{"formula": "C40 TaSi2", "xc": "r2SCAN+rVV10", "lattice parameter along the a axis [angstrom]": 4.770, "c [angstrom]": 6.548, "experiment": "a = 4.778, c = 6.558 Å (CrSi2 type)"}
{"formula": "LaSbS2Br2", "sg": "P21/c", "xc": "r2SCANh", "lattice parameter along the a axis [angstrom]": 8.789, "lattice parameter b [angstrom]": 9.314, "c [angstrom]": 17.939, "lattice angle β [degrees]": 103.75}
{"formula": "RbSb", "sg": "P212121", "xc": "PBE", "ΔEf [eV/atom]": -0.4, "experiment": "formation enthalpy -100 kJ/mol (298.15 K, National Bureau of Standards selected value)"}
{"formula": "BaEr2ZnO5", "sg": "Pnma", "xc": "r2SCAN+rVV10", "lattice parameter along the a axis [angstrom]": 12.179, "lattice parameter b [angstrom]": 5.644, "c [angstrom]": 6.967, "experiment": "a = 12.298, b = 5.694, c = 7.045 Å (powder X-ray Rietveld refinement, on the paper's own axes)"}
{"formula": "B1 NaCl", "xc": "RPBE", "elastic constant C33 [GPa]": 36.8, "elastic constant C44 [GPa]": 12.1, "elastic constant C66 [GPa]": 12.1, "experiment": "C44 12.8 GPa (cubic, single crystal, 298 K, adiabatic), C66 12.8 GPa (single crystal)"}
{"formula": "cubic GaN", "xc": "AM05", "calculated VBM–CBM gap [eV]": 1.8, "experiment": "band gap 3.3 eV (zincblende, extrapolated to 0 K)"}
{"formula": "AlO(OH)", "sg": "Pmn21", "xc": "revPBE", "lattice parameter along the a axis [angstrom]": 2.877, "lattice parameter b [angstrom]": 4.313, "c [angstrom]": 4.818, "experiment": "a = 2.83 Å (single crystal, 295 K, single-crystal X-ray diffraction, on the paper's own axes)"}
{"formula": "corundum-type Mg4Ta2O9", "sg": "P-3c1", "xc": "BLYP", "remark": "the highest polar mode's", "TO(Γ) frequency [cm-1]": 721}
{"formula": "t-Na3SbS4", "xc": "RPBE", "volume [A^3/atom]": 26, "experiment": "volume 23.39 Å³/atom (diffraction)"}
{"formula": "LiAl(PO4)(OH)", "sg": "P-1", "xc": "PBE0", "calculated VBM–CBM gap [eV]": 8.7}
{"formula": "benitoite (BaTiSi3O9)", "xc": "revPBE", "bulk modulus B0 [GPa]": 101, "experiment": "bulk modulus 117.9 GPa (benitoite, low-pressure hexagonal, single crystal, single-crystal X-ray diffraction compression)"}
{"formula": "ScRh3", "sg": "Pm-3m", "xc": "rVV10", "ΔEf [eV/atom]": -0.6, "experiment": "formation enthalpy -206.8 kJ/mol (powder, direct synthesis calorimetry)"}
{"formula": "hcp Hf", "sg": "P63/mmc", "xc": "HSE06+D3", "volume [A^3/atom]": 22, "experiment": "volume 22.35 Å³/atom (diffraction)"}
{"formula": "Ba6SbB3S12", "sg": "P21/c", "xc": "LDA", "calculated VBM–CBM gap [eV]": 2.3}
{"formula": "spinel ZnCr2S4", "xc": "PBE0", "local spin moment on Cr [Bohr magnetons]": 2.83}
{"formula": "Li2ZnSnSe4", "sg": "Pc", "xc": "r2SCAN", "ΔEf [eV/atom]": -0.9}
{"formula": "Cs2AgF4", "sg": "Cmce", "xc": "HSEsol", "lattice parameter along the a axis [angstrom]": 14.060, "lattice parameter b [angstrom]": 6.437, "c [angstrom]": 6.437}
{"formula": "cubanite (CuFe2S3)", "sg": "Pnma", "xc": "BLYP", "volume [A^3/atom]": 19, "experiment": "volume 18.65 Å³/atom (diffraction)"}
{"formula": "calcite-type VBO3", "sg": "R-3c", "xc": "HSE06+D3", "lattice parameter along the a axis [angstrom]": 4.590, "c [angstrom]": 14.428, "experiment": "a = 4.573, c = 14.32 Å (diffraction)"}
{"formula": "cubic perovskite KZnF3", "xc": "RPBE", "optical dielectric constant": 2.32, "experiment": "electronic permittivity 2.17 (single crystal, infrared reflectivity at room temperature)"}
{"formula": "face-centered cubic Pd", "xc": "RPBE", "bulk modulus B0 [GPa]": 146, "experiment": "bulk modulus 180.8 GPa (298 K, isothermal)"}
{"formula": "Be3Al2Si6O18 beryl", "xc": "LDA", "volume [A^3/atom]": 11, "experiment": "volume 11.63 Å³/atom (diffraction)"}
{"formula": "tetragonal GdC2", "xc": "AM05", "local spin moment on Gd [Bohr magnetons]": 6.80}
{"formula": "RbClO3", "sg": "R3m", "xc": "optB86b-vdW", "calculated lowest direct bandgap [eV]": 5.03}